[PET-OMat-S (machine-learned potential)] TaWCN [P4/mmm]: elastic stiffness constant C44 = 89.07 GPa, VRH Poisson's ratio = 0.336, isotropic aggregate V_P = 5.671 km/s, polycrystalline transverse sound velocity = 2.818 km/s, Debye temperature from elastic constants = 426.8 K
[PET-OMat-S (machine-learned potential)] hexagonal Na3Bi [P6_3/mmc, #194]: elastic stiffness constant C44 = 6.29 GPa, VRH Poisson's ratio = 0.257, isotropic aggregate V_P = 2.850 km/s, polycrystalline transverse sound velocity = 1.630 km/s, Debye temperature from elastic constants = 170.0 K
[LDA] Ru [Fm-3m, #225]: elastic stiffness constant C44 = 275.0 GPa, VRH Poisson's ratio = 0.260, isotropic aggregate V_P = 7.080 km/s, polycrystalline transverse sound velocity = 4.035 km/s, Debye temperature from elastic constants = 565.1 K; vs experiment: Ru (P63/mmc): longitudinal speed of sound = 6.78 km/s (single crystal, 295 K), transverse speed of sound = 3668 m/s (polycrystal, 293 K); Ru (hcp, P63/mmc): Poisson's ratio = 0.25 (298 K, annealed); Ru (hexagonal, P63/mmc): Debye temperature = 600 K
[MACE-MPA-0 (machine-learned potential)] Th2InH4 [I4/mcm, #140], lattice fixed to that of Th2AlH4: elastic stiffness constant C44 = 62.82 GPa, VRH Poisson's ratio = 0.283, isotropic aggregate V_P = 4.459 km/s, polycrystalline transverse sound velocity = 2.452 km/s, Debye temperature from elastic constants = 341.5 K
[PET-OMAD-S (machine-learned potential)] HfTiRuN3 [P3m1, #156]: elastic stiffness constant C44 = 159.6 GPa, VRH Poisson's ratio = 0.253, isotropic aggregate V_P = 6.756 km/s, polycrystalline transverse sound velocity = 3.886 km/s, Debye temperature from elastic constants = 595.4 K
[PBE] Cr [Im-3m, #229] (remark: doubtful): elastic stiffness constant C44 = 102.2 GPa, VRH Poisson's ratio = 0.288, isotropic aggregate V_P = 7.582 km/s, polycrystalline transverse sound velocity = 4.133 km/s, Debye temperature from elastic constants = 607.2 K; vs experiment: C44 = 101 GPa (bcc, single crystal, 298 K), Poisson's ratio = 0.21 (293 K), longitudinal speed of sound = 6622 m/s (bcc, polycrystal), transverse speed of sound = 4.03 km/s (polycrystal, 293 K), Debye temperature = 630 K (low-temperature value)
[PET-OMat-S (machine-learned potential)] ScInAlN3 [P3m1, #156]: elastic stiffness constant C44 = 96.81 GPa, VRH Poisson's ratio = 0.260, isotropic aggregate V_P = 7.666 km/s, polycrystalline transverse sound velocity = 4.364 km/s, Debye temperature from elastic constants = 649.4 K
[SevenNet-l3i5 (machine-learned potential)] Ta2VN3 [R32, #155]: elastic stiffness constant C44 = 115.4 GPa, VRH Poisson's ratio = 0.288, isotropic aggregate V_P = 5.921 km/s, polycrystalline transverse sound velocity = 3.232 km/s, Debye temperature from elastic constants = 492.0 K
[PBE] Li3Pb [Fm-3m, #225]: elastic stiffness constant C44 = 31.86 GPa, VRH Poisson's ratio = 0.236
[MACE-MPA-0 (machine-learned potential)] Ga2InAlSb4 [P3m1]: elastic stiffness constant C44 = 20.85 GPa, VRH Poisson's ratio = 0.287, empirically estimated Vickers hardness = 3.512 GPa, isotropic aggregate V_P = 3.909 km/s, polycrystalline transverse sound velocity = 2.136 km/s, Debye temperature from elastic constants = 225.1 K
[PET-MAD-S 1.6 (machine-learned potential)] TaSi5C6 [P3m1, #156]: elastic stiffness constant C44 = 112.8 GPa
[PET-MAD-S 1.6 (machine-learned potential)] CsTlHfF6 [P3m1, #156]: elastic stiffness constant C44 = 12.64 GPa